First-principles data

(110)-oriented SnSSe surface in I41md, film 7.9 angstroms in thickness | PBEsol | electron affinity χ 5.11 eV
(100)-oriented NbSiAs surface in P4/nmm, film 13.9 angstroms in thickness | PBE (remark: doubtful: it includes the strain energy of another functional's geometry) | surface formation energy 1.83 J m⁻²
Mo4SeS3Te4, ultrathin sheet | HSE06@PBE (remark: doubtful) | ionization potential (IP) 5.98 eV
MoTiS2Se2 in P-6m2, Mo_{Ti}^0, 24-atom supercell | GFN1-xTB (tight binding) (remark: doubtful: it relaxed to a cell whose proportions differ from the given one's by over 8%) | N(E) within ~0.4 eV of EF 0.617 states/eV per atom
zinc-blende gallium bismuthide | r²SCAN | length of lattice vector a 6.353 Å
copper tin oxide CuSnO2 in P4mm | PBE+D3(BJ) | length of lattice vector a 3.859 Å | cell parameter along the c axis 4.059 Å | calculated density 5.886 g cm⁻³ | avg. NN distance rNN 2.035 Å | average interlayer distance d 4.059 Å
sodium lithium aluminum oxide Na3LiAl4O8 in C2, V_{Al}^0 (site 1 of 3), 32-atom supercell, elemental reference states | PBEsol | E_form 12.61 eV
CuO (cupric oxide) in P42/mmc, V_{Cu}^0, in the oxygen-rich limit, using a cell of 32 atoms | PBEsol | E_form -0.02 eV
HfTiGe2 in Amm2, (010) surface, 5.7 Å film | PBEsol | surface formation energy 1.80 J m⁻²
ordered PtGe0.25Si0.75 in Pmc21, N_{i}^0, 32-atom supercell | PBEsol | N(E) within ~0.4 eV of EF 0.239 states/eV per atom
CoRu2Al3 intermetallic in P-3m1 | PBEsol | energy relative to the composition-weighted average of RuAl and CoAl in their Pm-3m forms 0.133 meV atom⁻¹
1T-PtSe2 in P-3m1 | SevenNet-0 (machine-learned potential) (remark: doubtful: it includes the strain energy of another functional's geometry) | enthalpy of formation -0.38 eV per atom
(100)-oriented ordered Ge0.8Si0.2 surface in C2/m, 17.2 Å slab, dangling bonds saturated with H | PBEsol | nucleus-to-nucleus film thickness excluding hydrogen atoms 16.00 Å | d_min (non-H atoms only) 2.387 Å
(11-20)-oriented ordered AlAs0.5Sb0.5 surface in P3m1, film 12.5 angstroms in thickness | HSE06 | calculated smallest valence-to-conduction band gap at the same k-point 1.803 eV
Li5Sn2 intermetallic in R-3m, V_{Sn}^0, 28-atom supercell | PBE+D3(BJ) | N(E) within ~0.4 eV of EF 0.228 states/eV per atom
WMoS4 in Pmmn, Al substituting for Mo, 25% Al | GFN1-xTB (tight binding) (remark: doubtful: it relaxed to a cell whose proportions differ from the given one's by over 8%) | calculated largest gap near EF 0.477 eV | calculated highest occupied to lowest unoccupied eigenvalue gap 0.000 eV; vs lab value: undoped WMoS4 (alloy, P63/mmc): band gap 1.4 eV (photoluminescence at ambient conditions)